Simulation summary

We ran r2SCAN+rVV10 on beta-HfMo2O8 (C2/c) and found that its volume is 12.7 Å³/atom.

When La3Sn (Pm-3m) is calculated with PBEsol, the volume is 30.2 Å³/atom. Experiment gives La3Sn (Pm-3m) a volume of 33.65 Å³/atom (diffraction).

We ran MS2 on AlB2-type niobium diboride (P6/mmm, #191) ((10-10) biaxial strain, ε = +0.8%) and found that its volume is 9.3 Å³/atom.

We ran MACE-MPA-0 (machine-learned potential) on NbNiCo₄ (F-43m, #216) and found that its volume is 12.1 Å³/atom.

We ran r2SCAN+D4 on Cs₄HCl₂Br (P2/m, #10) and found that its volume is 42.3 Å³/atom.

When MgZn₄S₄Se (R3m, #160) ((0001) biaxial strain, ε = +3%) is calculated with PBEsol, the volume is 21.3 Å³/atom.

When TiTaNbAl₅ (P4/mmm, #123) is calculated with r2SCAN+rVV10, the volume is 16.0 Å³/atom.

We ran PET-OMat-S (machine-learned potential) on ZrCo₃Si₂ (P6/mmm, #191) and found that its volume is 12.9 Å³/atom.